Computed values

Calculations on TiTaOs2 in Fm-3m (wavelength: 633, thickness: 10) with r2SCAN meta-GGA yield a b* (yellowness/blueness) of -7, a CIELAB chroma of 7, a solar absorption efficiency of a flat surface of 45 %, a visible light transmission (VLT) at 10 nm film thickness of 16 %, a width of the spectral range with hyperbolic behavior of 0.00 eV and a ΔR between polarizations at 633 nm of 0 points. With r2SCAN meta-GGA, we obtain for cubic Mo<sub>3</sub>Ta(321) in Pm-3n a surface energy σ of 3.09 J m-2. Calculations on orthorhombic PtPa<sub>2</sub>(113) in Fmmm with r2SCAN meta-GGA yield a surface energy σ of 1.58 J m-2. With HSE06 with spin-orbit coupling where it matters, averaged at 300 K, over all directions, we obtain for tetragonal zirconium oxide sulfide an average hole effective mass (HSE06) of 0.60 mₑ. With r2SCAN meta-GGA, we obtain for monoclinic Nb<sub>2</sub>S in C2/m a signed spin polarisation of the current (majority +, minority −) of 0.00 %, a minimum directional plasma frequency of 2.44 eV, a highest Drude plasma frequency along any direction of 2.78 eV, a ρλ figure of merit of 22.5 10⁻¹⁶ Ω m², a ρλ figure of merit along the optimum axis of 20.6 10⁻¹⁶ Ω m² and a ρλ along the worst axis of 24.8 10⁻¹⁶ Ω m². Calculations on In2SbP in I-42d with r2SCAN+rVV10 yield a phononic thermal conductivity κ<sub>ph</sub> parallel to the crystallographic a axis at 300 K from the BTE at the r2SCAN level of 13.57 W/(m·K), a lattice contribution to the thermal conductivity along b at 300 K (Boltzmann transport, r2SCAN meta-GGA) of 13.57 W/(m·K), a c-axis phonon thermal conductivity κ<sub>ph</sub> at T = 300 K (Boltzmann transport equation, r²SCAN meta-GGA) of 12.81 W/(m·K), a Λ<sub>50</sub> at 300 K (phonon BTE, r2SCAN) of 387.4 nm, an average LTC at 300 K excluding isotope scattering, from r2SCAN Boltzmann transport calculations of 13.36 W/(m·K) and a τ<sub>4ph</sub>⁻¹/τ<sub>tot</sub>⁻¹ for heat-carrying modes (r2SCAN-BTE, T = 300 K) of 16.9 %. With Slack's formula on r2SCAN's elastic constants, we obtain for 3C-aluminium nitride a lattice thermal conductivity at 300 K from the Slack model of 120.2 W/(m·K). When AlN (P63mc) is measured, the thermal conductivity is 285 W/(m K) (295 K). Calculations on MoNiB2 in Pnma with r2SCAN meta-GGA yield a bulk modulus B of 306 GPa. Calculations on orthorhombic ZrCuNaS<sub>3</sub>(130) in Cmcm with r2SCAN meta-GGA yield a surface energy σ of 0.49 J m-2. Calculations on monoclinic Zr<sub>4</sub>GeTe<sub>5</sub> in C2/m with the bands' velocities (r2SCAN, with PBEsol's spin-orbit correction) yield a Drude plasma energy at the r2SCAN level, with any correction for the spin-orbit interaction of 2.59 eV. With r2SCAN meta-GGA, we obtain for In4Se3S in P63mc a volume of 30.0 A^3/atom. Calculations on trigonal Sb<sub>3</sub>Te<sub>2</sub> in P-3m1 (gap: HSE06, wavelength: 193, period: 100, width: 30, height: 150) with Meep, on r2SCAN+rVV10 yield a wire-grid extinction ratio (ER) at λ = 193 nm of 10.6 dB and a transmission of the wire grid at 193 nm of 23 %.